DFT results

AgCZr2 [No. 63] by r2SCAN => resistivity times mean free path along worst axis 25.5 ×10⁻¹⁶ Ω m²
In2Mg4Pd [No. 65] by r2SCAN => plasma frequency 5.42 eV, rms Fermi velocity 9.05 ×10⁵ m/s, resistivity times mean free path 16.0 ×10⁻¹⁶ Ω m², lowest plasma frequency 4.72 eV, highest plasma frequency 5.90 eV, resistivity times mean free path along best axis 13.4 ×10⁻¹⁶ Ω m²
half-Heusler BiPdY [No. 216] by r2SCAN => r2SCAN gap without the coupling 0.18 eV; vs lab value: band gap = 0.1 eV (4.6 K, scanning tunnelling spectroscopy)
Y3Pd2Ga4 [C2/m] by r2SCAN => field gradient Vzz (Pd) 2.82 ×10²¹ V/m², field gradient's asymmetry (Pd) 0.32, quadrupole coupling size (Pd) 44.9 MHz, highest NQR line (Pd) 13.2 MHz
Ba7Sr5 [No. 12] by r2SCAN => mean Bader charge (Ba) 0.18 e, mean Bader charge (Sr) -0.25 e
Pt3Sn4Y2Zn [No. 115] by r2SCAN => interband ε2 (0.5 eV) 41, interband ε2 (0.75 eV) 35, interband ε2 (1 eV) 21, interband ε2 (1.25 eV) 16, interband ε2 (1.5 eV) 15, interband ε2 (2 eV) 17
IrRh3Sr2 [No. 166] by r2SCAN => net magnetic moment 0.14 μB/atom
Ac4B4Br5 [No. 12] by r2SCAN+rVV10 => formation energy -1.50 eV/atom